Computed values

Crystal & Space group & Case & Theory & Result & observed \\
\hline
SrAg2SiSTe3 & Cm & on the lattice of BaAg2SiSTe3 & hybrid DFT (HSE06) & mean nearest-neighbour distance 2.519 Å; Sr-site bond length averaged over the 7 nearest neighbours 3.533 Å & - \\
AsGa2In2N3 & No. 6 & - & DFT (r2SCAN) & ΔEf -0.11 eV per atom & - \\
IPb2Sb & No. 166 & - & DFT (LDA) & ΔEf -0.37 eV per atom & - \\
KPSr & No. 216 & - & DFT (r2SCAN) & volume 33.9 Å3/atom & - \\
Cs3Fr2H6Na & No. 8 & - & DFT-PBEsol & ΔEf -0.13 eV per atom & - \\
I4In2Sr & No. 12 & - & r2SCAN+rVV10 & hole effective mass mh* harmonically averaged over directions 1.051 m₀ & - \\
In6O12W & No. 148 & biaxial ε∥ = +3%, (0001) plane & PET-OMAD-S+D3(BJ) (machine-learned potential) & volume 12.6 Å3/atom & unstrained In6O12W (R-3): volume = 12.19 Å³/atom (diffraction) \\
RbNaCdTe2 & I-4m2 & - & mBEEF & volume 35.7 Å3/atom & - \\
Ag2GaInO4 & No. 51 & - & DFT (r2SCAN) & crystallographic density Dx 7.227 g/cm3; mean nearest-neighbour distance 2.045 Å; a 12.51 Å; cell length b 3.129 Å; lattice parameter c 5.450 Å; Ag-site bond length averaged over the 2 nearest neighbours 2.092 Å & - \\
Cs3H4Po4Rb & No. 44 & - & DFT (r2SCAN) & crystallographic density Dx 4.981 g/cm3; mean nearest-neighbour distance 2.416 Å; a 6.275 Å; cell length b 13.00 Å; lattice parameter c 10.82 Å; average distance between Rb and its 4 nearest neighbours 3.245 Å & - \\
La2O6SrTi & No. 12 & - & MACE-MPA-0 (machine-learned potential) & volume 14.9 Å3/atom & - \\
PdRh & No. 156 & - & r2SCAN+SOC & computed Eg 0.00 eV & - \\